DFT results

Q: What does DFT (r2SCAN) give for CuPt-ordered Ga2AsP in R3m?
A: The V/N is 21.5 Å³ per atom.

Q: What does DFT (r2SCAN) give for TaRu5 in P-62m?
A: The V/N is 14.2 Å³ per atom.

Measurements on CaCd2P2 (P-3m1) find a volume of 22.28 Å³/atom (diffraction).
Q: What does DFT (r2SCAN) give for CaCd2P2 in P-3m1?
A: The V/N is 22.4 Å³ per atom.

When LiAsO3 (C2/c) is measured, the volume is 11.80 Å³/atom (diffraction).
Task: estimate the DFT (r2SCAN) result for LiAsO3 in C2/c.
Answer: V/N 11.6 Å³ per atom

As measured, Zn2SiO4 (R-3) has a volume of 12.52 Å³/atom (diffraction).
Task: estimate the DFT (r2SCAN) result for Zn2SiO4-III.
Answer: V/N 12.4 Å³ per atom

Q: What does r²SCAN+rVV10 give for Tc2N in P63/mmc?
A: The V/N is 11.1 Å³ per atom.

Task: estimate the r²SCAN+rVV10 result for NiPdTe in Pnma.
Answer: V/N 16.4 Å³ per atom

Task: estimate the DFT (r2SCAN) result for Cs12Rb3Au4 in Im-3m.
Answer: V/N 82.8 Å³ per atom